Simulation summary

Q: What does DFT (PBE) give for face-centered cubic Au?
A: The density of states within about 0.2 eV of the Fermi energy is 0.292 states/eV per atom, the mean carrier speed at the Fermi energy is 13.25 10⁵ m/s, the Hill shear modulus is 18.91 GPa, the E_VRH is 54.31 GPa, the stiffness matrix element C11 is 155.6 GPa and the stiffness matrix element C12 is 133.6 GPa.
Experimentally, Au (Fm-3m) has a shear modulus of 29 GPa, a Young's modulus of 81 GPa (fcc), a C11 of 189 GPa (fcc) and a C12 of 157 GPa (fcc, single crystal, 298 K).

Task: estimate the DFT (PBEsol) result for a nanosheet of Zr2VWSe8 (biaxial strain ε_∥ = +1.2%) (remark: not the ground state).
Answer: density of states within about 0.2 eV of the Fermi energy 0.589 states/eV per atom, spin polarisation in the vicinity of the Fermi level 35.88 %, strain energy E_s 2.484 meV per atom and mean in-plane 2D stress (positive = tensile) 0.909 N/m

Q: What does hybrid DFT (HSE06) give for cubic double perovskite Sr2MnMoO6?
A: The magnetization M is 0.50 Bohr magnetons per atom.

Q: What does DFT (r2SCAN) give for NaCr3Al4O12 (space group R-3)?
A: The highest spin moment of any atom is 2.570 μB.

Task: estimate the HSE06@PBE result for GeO2 (space group Cc) ((001) biaxial strain, ε_∥ = +1.5%, ε_⊥ = 0).
Answer: calculated smallest valence-to-conduction band gap at the same k-point 5.132 eV
When unstrained GeO2 (rutile, P42/mnm) is measured, the band gap is 4.6 eV (single crystal, spectroscopic ellipsometry).

Q: What does MACE-MPA-0 (machine-learned potential) give for Ba3ZrHf2O9 (space group P4/mmm)?
A: The volume is 15.1 Å³ per atom.

Q: What does DFT (PBE) give for Y3AlN4 (space group R-3m) (remark: without LO-TO splitting)?
A: The top zone-centre optical mode is 603 cm^-1.

Q: What does optB88-vdW give for Bi4SeTe5 (space group R-3m)?
A: The calculated band gap is 0.28 eV.

Q: What does vdW-DF-C09 give for InBNSb (space group P3m1) ((0001) in-plane biaxial strain of +2.4%)?
A: The lowest optical phonon frequency at Γ (imaginary shown as negative) is 58.79 cm^-1.

Q: What does hybrid DFT (HSE06) give for ScMg2Se3F (space group P-6m2) ((0001) in-plane biaxial strain of -3%)?
A: The calculated smallest valence-to-conduction band gap at the same k-point is 2.336 eV.

Task: estimate the CHGNet 0.3.0 (machine-learned potential) result for Hf4C3N (space group Pm-3m) (+1.6% biaxial strain in the (001) plane).
Answer: volume 12.5 Å³ per atom

Q: What does PET-OMat-S (machine-learned potential) give for Cs4HfGeCl12 (space group R-3m)?
A: The bulk elastic modulus is 9 GPa.